lithiophilite (MnLiPO<sub>4</sub>) / PBE+U / total magnetic moment per atom: 0.00 μ_B/atom
Zr<sub>3</sub>GeO<sub>8</sub> in Pmmm, #47 / r²SCAN / atomic volume: 12.1 Å3/atom; vs experiment: Zr3GeO8 (I-42m): volume = 10.91 Å³/atom (diffraction)
carobbiite (KF) / PBE+D3 (remark: without LO-TO splitting) / maximum zone-center phonon frequency (no LO-TO splitting): 176 1/cm; vs experiment: highest zone-centre phonon = 185.8 cm⁻¹
Zr<sub>3</sub>CrN<sub>4</sub> in R-3m, #166 / MACE-MPA-0 (machine-learned potential) / elastic stiffness constant C<sub>44</sub>: 123.1 GPa
ZnCd<sub>3</sub>O<sub>4</sub> in Pm-3m, #221 / DFT-LDA (remark: doubtful: it includes the strain energy of another functional's geometry) / heat of formation: -1.35 eV atom⁻¹
TiN / SCAN / atomic volume: 9.5 Å3/atom; vs experiment: volume = 9.49 Å³/atom (diffraction)
CoRh in P-6m2, #187, (0001) biaxial strain, ε = +2% / GGA-PBE / strain along the (0001) plane normal: -1.232 %
Ti3AlN in Pm-3m, +3% uniaxial strain along [110] / SevenNet-l3i5 (machine-learned potential) (remark: without LO-TO splitting) / maximum zone-center phonon frequency (no LO-TO splitting): 514 1/cm
NbZrO<sub>4</sub> in P-4m2, #115 / MACE-MPA-0 (machine-learned potential) / wavenumber of the lowest-lying optical phonon at the Brillouin zone centre (negative if imaginary): 39.43 1/cm
V<sub>3</sub>Nb<sub>2</sub>Ta<sub>2</sub>N<sub>7</sub> in C2/m, #12, (001) biaxial strain, ε = -1.2% / r²SCAN / unit-cell parameter a: 13.06 Å / lattice constant b: 3.002 Å / c: 7.611 Å / theoretical density: 9.584 g/cm3 / avg. NN distance r<sub>NN</sub>: 2.051 Å / minimum distance from N to its nearest neighbors: 1.977 Å
NiPtO4, sheet, +2% biaxial strain in its plane / r²SCAN / ionization energy: 7.65 eV
Hg<sub>2</sub>SSe in P-4m2, #115, uniaxial strain ∥ [001]: +0.5% / GGA-PBE / atomic volume: 29.4 Å3/atom
Sn<sub>2</sub>Ga<sub>3</sub>Ag<sub>3</sub> in Pmm2, #25, under 2 GPa / GGA-PBE / D(E) averaged from about 0.2 eV below to about 0.2 eV above E<sub>F</sub>: 0.388 states/eV per atom
Ti2Zr2MoC5 in R3m, -1.5% biaxial strain in the (0001) plane / RPBE / D(E) averaged from about 0.2 eV below to about 0.2 eV above E<sub>F</sub>: 0.229 states/eV per atom
pyrochlore Mn<sub>2</sub>Y<sub>2</sub>O<sub>7</sub>, (110) biaxial strain, ε = +2% / GGA-PBEsol / theoretical density: 5.407 g/cm3 / avg. NN distance r<sub>NN</sub>: 1.976 Å / minimum distance from Mn to its nearest neighbors: 1.892 Å / longest Mn–X distance (X = first-shell neighbor): 1.940 Å / strain along the (110) plane normal: -1.382 %
W<sub>2</sub>Ta<sub>5</sub>C<sub>7</sub> in R-3m, #166 / PET-OMat-S (machine-learned potential) / bulk modulus: 323 GPa